{"formula": "ZrTa2Ge2Si4", "sg": "C222, no. 21", "xc": "HSE06", "calculated band gap [eV]": 0.00}
{"formula": "MgCd2ZnSe4", "sg": "Cm, no. 8", "xc": "PBEsol", "volume [Å³/atom]": 26.1}
{"formula": "K4Li4Se3S", "sg": "I4mm, no. 107", "xc": "PET-OMAD-S (machine-learned potential)", "transverse speed of sound in a polycrystal [km/s]": 2.411, "elastic Debye temperature [K]": 279.6}
{"formula": "Ra2MgCaSe4", "sg": "P2/m, no. 10", "xc": "WC", "mean electron effective mass [m_e]": 0.17}
{"formula": "TaWMo2P4", "sg": "Amm2, no. 38", "xc": "PBEsol+DMFT", "largest lasting moment of a d shell in the paramagnet [μB]": 0.077, "largest instantaneous moment of a d shell [μB]": 1.718, "mass enhancement of the quasiparticles": 1.046}
{"formula": "Sc4P3S", "sg": "Pm-3m", "xc": "PET-OMAD-S (machine-learned potential)", "volume [Å³/atom]": 17.8}
{"formula": "LaPt2Cd2", "sg": "I4/mmm, no. 139", "xc": "r2SCAN+SOC", "density of states within about 0.2 eV of the Fermi level [states/eV per atom]": 0.471}
{"formula": "Ti2IrNiCu2Al2", "sg": "P-4m2, no. 115", "xc": "PET-OMat-S (machine-learned potential)", "bulk modulus [GPa]": 158}
{"formula": "Cu3N", "sg": "Pm-3m", "case": "+1.5% uniaxial strain along [111]", "xc": "MACE-MPA-0 (machine-learned potential)", "remark": "without LO-TO splitting", "highest zone-center phonon frequency [cm-1]": 594, "measured": "Cu3N (cubic anti-ReO3, Pm-3m): highest zone-centre phonon = 629.1 cm⁻¹ (film, FTIR reflectivity and transmissivity)"}
{"formula": "Sr2Au3Ge", "sg": "R-3m", "xc": "HSEsol", "calculated band gap [eV]": 0.00}
{"formula": "CeSnO4", "sg": "P4/mmm, no. 123", "case": "m/n superlattice, m = 1, n = 1", "xc": "r2SCAN", "volume [Å³/atom]": 12.2}
{"formula": "ZnCdSe2", "sg": "P-4m2", "xc": "r2SCAN", "lowest optical phonon at the zone centre (negative if imaginary) [cm⁻¹]": 37.53}
{"formula": "ZrMoSiGe", "sg": "Pmm2", "xc": "PBEsol", "density of states within about 0.2 eV of the Fermi level [states/eV per atom]": 0.569, "shear modulus (Hill average) [GPa]": 69.21, "Young's modulus (Hill average) [GPa]": 180.3, "Poisson's ratio (Hill average)": 0.303, "longitudinal speed of sound in a polycrystal [km/s]": 5.835, "transverse speed of sound in a polycrystal [km/s]": 3.103}
{"formula": "TiNb2Sn", "sg": "Ama2", "xc": "SevenNet-0 (machine-learned potential)", "volume [Å³/atom]": 18.6}
{"formula": "Na2YBiO4", "sg": "P2/m, no. 10", "case": "at 2.5 GPa", "xc": "PBEsol", "lowest optical phonon at the zone centre (negative if imaginary) [cm⁻¹]": 77.11, "mean electronic relative permittivity": 4.550, "long-wavelength refractive index (mean over directions)": 2.133}
{"formula": "Hf6PtAl2", "sg": "P-62m", "case": "-3% biaxial strain in the (11-20) plane", "xc": "PBEsol", "lowest optical phonon at the zone centre (negative if imaginary) [cm⁻¹]": 78.64}
{"formula": "Sr2TeBr2", "sg": "R-3m, no. 166", "xc": "LDA", "calculated band gap [eV]": 2.55}
{"formula": "Ga4PAs2Sb", "sg": "I-4, no. 82", "xc": "PET-OMAD-S (machine-learned potential)", "volume [Å³/atom]": 23.3}
{"formula": "Ga3Al2BP6", "sg": "P3m1, no. 156", "xc": "PET-OMat-S (machine-learned potential)", "volume [Å³/atom]": 19.3}
{"formula": "Cu2InGaS4", "sg": "I-4, no. 82", "case": "shear strain of +3.6% between the [001] and [110] directions", "xc": "HSE06", "remark": "without LO-TO splitting", "highest zone-center phonon frequency [cm-1]": 350}
{"formula": "scheelite-type YVO4", "sg": "I41/a", "case": "+1% uniaxial strain along [001]", "xc": "PET-OMat-S (machine-learned potential)", "volume [Å³/atom]": 12.2, "measured": "unstrained YVO4 (I41/amd): volume = 13.28 Å³/atom (diffraction)"}
{"formula": "KNaLi2Be4Sb2P2", "sg": "Cm, no. 8", "xc": "PET-OMAD-S (machine-learned potential)", "bulk modulus [GPa]": 44}
{"formula": "Li3POSe3", "sg": "Cm", "xc": "HSE06", "remark": "without LO-TO splitting", "highest zone-center phonon frequency [cm-1]": 932}
{"formula": "BaBi", "sg": "P-6m2", "xc": "r2SCAN", "volume [Å³/atom]": 45.9}
{"formula": "Fe4RuIrAl6", "sg": "I4/mmm, no. 139", "xc": "PBEsol+DMFT", "calculated band gap [eV]": 0.00}
{"formula": "yttrium oxytelluride", "sg": "I4/mmm, no. 139", "xc": "r2SCAN", "lowest optical phonon at the zone centre (negative if imaginary) [cm⁻¹]": 66.41}
{"formula": "Ti2CuAl3", "sg": "R-3m, no. 166", "case": "(11-20)-plane biaxial strain: +1.5%", "xc": "PBEsol", "volume [Å³/atom]": 15.2}
{"formula": "Fe4Co5", "sg": "I4/mmm, no. 139", "xc": "EAM (force field)", "remark": "without LO-TO splitting", "highest zone-center phonon frequency [cm-1]": 266}
{"formula": "SrRhSi6", "sg": "P4/mmm, no. 123", "xc": "PET-MAD-S 1.6 (machine-learned potential)", "lowest optical phonon at the zone centre (negative if imaginary) [cm⁻¹]": 106.7}
{"formula": "Ge2Sn4Se5Te", "sg": "P3m1, no. 156", "case": "(11-20)-plane biaxial strain: -1%", "xc": "HSE12", "calculated band gap [eV]": 0.47}
{"formula": "La3Y3Al2C2", "sg": "Fmmm, no. 69", "xc": "LAK", "remark": "doubtful: it includes the strain energy of another functional's geometry", "energy of mixing from Y3AlC and La3AlC in the Pm-3m structure [meV/atom]": 43.14}
{"formula": "CaFe2I6", "sg": "C2/m, no. 12", "case": "with the lattice vectors of PbFe2I6", "xc": "HSE06", "calculated band gap [eV]": 2.89}